Computed values

* monoclinic LaMgHfAs₃ (P2₁/m): DFT (PBEsol) volume 22.5 Å³/atom
* monoclinic PtCuO₂ (P2/m): PBE0 volume 12.0 Å³/atom
* trigonal Ti₂CN (P3̄m1), P3̄m1 atomic arrangement with 100% mixed pairs: r2SCAN meta-GGA volume 9.9 Å³/atom
* tetragonal NbTa₂Fe₃ (P4/mmm): r2SCAN meta-GGA volume 14.4 Å³/atom
* rhombohedral ordered In₀.₅Ga₀.₅S₀.₅Se₀.₅ (R3m), (0001) in-plane biaxial strain of -0.8%: r²SCAN+D3(BJ) volume 25.1 Å³/atom
* tetragonal TaCo₂Al₅ (I4/mmm): DFT (PBEsol) volume 13.5 Å³/atom
* triclinic C₈H₅ClN₄ (P1̄), P = 3 GPa: r²SCAN+D3(BJ)-ATM volume 9.4 Å³/atom; vs experiment: C8H5ClN4 (P-1) at ambient pressure: volume = 11.48 Å³/atom (187 K, diffraction)
* trigonal Al₆Se₅S (P3m1), P = 2 GPa: HSE06+D3 volume 23.0 Å³/atom
* UReB3 (P63/mmc), +2.4% uniaxial strain along [11-20]: r²SCAN+SOC volume 11.5 Å³/atom; vs experiment: unstrained UReB3 (P63/mmc): volume = 11.40 Å³/atom (diffraction)
* rhombohedral ScGaF₆ (R3̄): r2SCAN meta-GGA volume 13.3 Å³/atom
* KLiNb2Se6 (R3): SevenNet-0 (machine-learned potential) volume 29.0 Å³/atom
* SnF4 (C2/c), at 3 GPa: r²SCAN+D3(BJ) volume 10.8 Å³/atom; vs experiment: SnF4 (I4/mmm) at ambient pressure: volume = 13.01 Å³/atom (diffraction)
* cubic Nb₆AlPb (Pm3̄): r2SCAN meta-GGA volume 18.3 Å³/atom
* rhombohedral Sr₂BiSbO₆ (R3̄), P = 4 GPa: HSE06 hybrid DFT volume 14.4 Å³/atom
* monoclinic ordered TiCoSi₀.₅Ge₀.₅ (Pm), Pm atomic arrangement with 58% mixed pairs: DFT (PBEsol) volume 13.0 Å³/atom
* cubic CrCo₃S₄ (P4̄3m), (001) in-plane biaxial strain of -1%: DFT (PBEsol) volume 15.8 Å³/atom